Within PBE, the (101̄0) HgS surface (space group P6₃mc) (11.0 Å thin film) is found to have an electron affinity of 5.11 eV.

Within PBE, the Sb_Ga defect in A15 Nb₃Ga (space group Pm3̄n) (1/8 substitution) is found to have a density of states within about 0.4 eV of the Fermi level of 1.189 states/eV per atom.

Within PBE, the (010) surface of PtNiGe2 (space group P21/m) (5.4 Å film) is found to have a work function of 4.52 eV.

TiGe2O6 (space group C2) was studied in SevenNet-l3i5+D3(BJ) (machine-learned potential), where its shear modulus (Hill average) equals 15.83 GPa, its Young's modulus (Hill average) equals 38.31 GPa, its highest zone-centre vibration of the computed cell equals 924.6 cm⁻¹, its Poisson's ratio (Hill average) equals 0.210, its longitudinal speed of sound in a polycrystal equals 3.498 km/s and its transverse speed of sound in a polycrystal equals 2.120 km/s.

Cr substituting for Fe in FeNiSi4 (space group R-3m) (1 in 4) was studied in PBE, where its lattice constant a equals 3.795 Å, its lattice constant c equals 19.10 Å, its mean distance from the doped site to its 8 nearest neighbours equals 2.410 Å and its change in volume per atom equals 1.202 %.

the (110) body-centered cubic Au surface (9.2 Å thin film) was studied in PBEsol, where its mean distance to the nearest neighbour equals 2.805 Å, its distance between the film's outermost nuclei equals 6.874 Å and its shortest distance between two atoms equals 2.803 Å.

Within r2SCAN, the Hᵢ⁰ defect in strontiofluorite (SrF₂) (simulation box of 24 atoms) is found to have a net spin moment of the cell of 1 μB and a largest spin moment on one atom of 0.376 μB.

Within PBE, the Cl_S defect (site 3 of 3) in HfZrS₃Se (space group Pm) (1/12 substitution) (remark: doubtful) is found to have a net spin moment of the cell of 0.000 μB and a largest spin moment on one atom of 0.000 μB.

In experiments on SrCuO2 (Cmcm), a = 3.574, b = 16.332, c = 3.911 Å (orthorhombic, zigzag Cu-O chains, powder X-ray diffraction, on the paper's own axes) and the density is 5.32 g/cm³ (single crystal, X-ray density). Within PBE, SrCuO2 (space group Cmcm) is found to have a lattice constant a of 3.646 Å, a lattice constant b of 16.23 Å, a lattice constant c of 3.986 Å, a density of 5.160 g/cm³, a mean distance to the nearest neighbour of 2.050 Å and a shortest distance between two atoms of 1.907 Å.

In the lab, bulk AgCl (NaCl structure, Fm-3m) shows a band gap of 3.25 eV (indirect, at low temperature). Within r2SCAN, the (001) rock-salt AgCl surface (space group Fm3̄m) (14.0 Å thin film) is found to have a calculated band gap of 1.51 eV.

The O_N defect in B₂PN (space group P4̄m2) (1/8 substitution) was studied in PBE+D3(BJ) (remark: doubtful), where its calculated widest gap near the Fermi level equals 0.243 eV.

The In_Ga⁰ defect in ScIn₂GaO₆ (space group R3) (simulation box of 40 atoms) was studied in PBEsol, where its mean outward shift of the defect site's first shell of neighbours equals 0.120 Å and its largest shift of a host atom equals 0.162 Å.

Within PBEsol+U, the V_O⁰ defect (next to 1 Nb and 1 Ti) in Sr₂NbTiO₆ (space group P4/mmm) (simulation box of 30 atoms) is found to have a density of states within about 0.4 eV of the Fermi level of 0.295 states/eV per atom.

Na2PdAs2 (space group Cmcm) was studied in PBE, where its lattice constant a equals 5.986 Å, its lattice constant b equals 13.53 Å, its lattice constant c equals 5.770 Å, its density equals 4.295 g/cm³, its mean distance to the nearest neighbour equals 2.722 Å and its shortest distance between two atoms equals 2.465 Å.

Pb₃STe₂ (space group I4/mmm) was studied in PBEsol, where its volume equals 31.0 Å³/atom.

Within r2SCAN, a neutral S vacancy in a sheet of ZrS2 (36-atom cell) is found to have a calculated widest gap near the Fermi level of 1.540 eV and a calculated gap between filled and empty levels of 0.000 eV.

the (010) WGeSi surface (space group Cmcm) (4.0 Å thin film) was studied in r2SCAN (remark: doubtful: it includes the strain energy of another functional's geometry), where its surface energy equals 1.71 J/m2.

Within rSCAN, the (010) CuAl₄ surface (space group Immm) (7.7 Å thin film) (remark: doubtful) is found to have a density of states within about 0.2 eV of the Fermi level of 0.370 states/eV per atom.

the (100) YSc₂InN₄ surface (space group I4̄m2) (6.9 Å thin film) was studied in LDA, where its calculated smallest direct gap equals 0.840 eV.

A (0001) slab of Cu (slab thickness of about 10 Å) was studied in r2SCAN, where its work function equals 4.85 eV.

Ga₄Al₄P₃N₅ (space group I4̄2m) was studied in LDA, where its energy of formation equals -0.78 eV/atom.

the (001) ordered Hf₀.₅Zr₀.₅O₂ surface (space group P4̄2₁m) (12.9 Å thin film) was studied in PBE (remark: doubtful: it includes the strain energy of another functional's geometry), where its surface energy equals 1.62 J/m2.

In the lab, bulk Si (cubic, Fd-3m) shows a band gap of 1.11 eV. Within SCAN, the (110) diamond cubic Si surface (space group Fd3̄m) (9.6 Å layer with hydrogen surface passivation) is found to have a calculated band gap of 1.32 eV.

Experiment gives GaSb (F-43m) a = 6.095 Å (zincblende) and a density of 5.614 g/cm³ (zincblende). Within PBEsol, zinc-blende GaSb (space group F-43m) is found to have a lattice constant a of 6.113 Å, a density of 5.568 g/cm³, a mean distance to the nearest neighbour of 2.647 Å and a mean distance from Sb to its 4 nearest neighbours of 2.647 Å.